r2SCAN+rVV10 run on GeMoCSn in R3m, cell parameters taken from GeVCSn finished: DOS within ~0.2 eV of EF = 0.812 states/eV per atom, average electron speed at the Fermi level = 4.041 10⁵ m/s
DFT (r2SCAN) run on ScGa2Al3N6 (scandium gallium aluminum nitride) in C2/m finished: hole conductivity effective mass (directional harmonic mean) = 0.626 m0
DFT-PBEsol run on K5LiSe3 (potassium lithium selenide) in P-62m finished: V/N = 34.5 Å3/atom
DFT (r2SCAN) run on ordered Sc0.75Al0.25N in Cmmm finished: lowest zone-center optical phonon frequency (negative if imaginary) = 180.2 cm-1
DFT-PBE run on ordered Ga0.5Al0.5P in Pmc21, uniaxial strain ε = +2.4% along [001] finished: electron effective mass m* = 0.28 m0
revPBE run on ordered PbGe0.5Si0.5O4 in Pmmm (remark: doubtful: it includes the strain energy of another functional's geometry) finished: ΔHf = -1.12 eV/atom
PET-OMat-S (machine-learned potential) run on W-Pt-Al compound WPt6Al6 in Cm, -2% equibiaxial strain in (001) finished: energy difference ΔE with respect to the unstrained lattice = 8.160 meV per atom, average in-plane stress (σxx + σyy)/2 (tensile > 0) = -3.479 GPa
PBE+D3(BJ) run on MoCrO3S3 in Pm finished: ΔHf = -1.00 eV/atom
DFT-PBEsol run on IrAgGa6 in P-6m2 finished: DOS within ~0.2 eV of EF = 0.396 states/eV per atom
DFT-PBE run on manganese metal (Mn) in Fm-3m finished: B0 = 284 GPa; vs experiment: Mn (I-43m): bulk modulus = 131 GPa (powder, X-ray diffraction in a diamond anvil cell to 42 GPa)
DFT-PBEsol run on indium(III) phosphide (InP), uniaxial strain ε = -1% along [110] finished: density = 4.787 g/cc, average nearest-neighbour interatomic distance = 2.539 Å, shortest In–neighbor distance in the first coordination shell = 2.539 Å, longest In bond length in the first coordination shell = 2.545 Å, mean transverse strain ε_trans = 0.280 %; vs experiment: unstrained InP (F-43m): density = 4.78 g/cm³ (single crystal, 298 K)
DFT-PBEsol run on HfSiO4 in Cmmm finished: lowest zone-center optical phonon frequency (negative if imaginary) = 141.8 cm-1, mean high-frequency relative permittivity = 4.320, directionally averaged long-wavelength refractive index = 2.078; vs experiment: HfSiO4 (phase not stated): electronic permittivity = 3.8
DFT-PBEsol run on ScYAl2O6 in Imm2 finished: ΔHf = -3.33 eV/atom
Stillinger-Weber (force field) run on ordered Hg0.5Cd0.5S0.75Se0.25 in P3m1 finished: V/N = 25.7 Å3/atom
PBE+D3(BJ) run on ordered W0.25Mo0.75S2 in Imm2, -1% equibiaxial strain in (010) (remark: doubtful) finished: electron effective mass m* = 0.54 m0
DFT (r2SCAN) run on SrPbTi2O6 (strontium lead titanium oxide) in P4/mmm, -1% equibiaxial strain in (001) finished: lattice parameter a = 3.881 Å, lattice parameter c = 7.905 Å, density = 6.787 g/cc, average nearest-neighbour interatomic distance = 2.108 Å, shortest Sr–neighbor distance in the first coordination shell = 2.740 Å, longest Sr bond length in the first coordination shell = 2.744 Å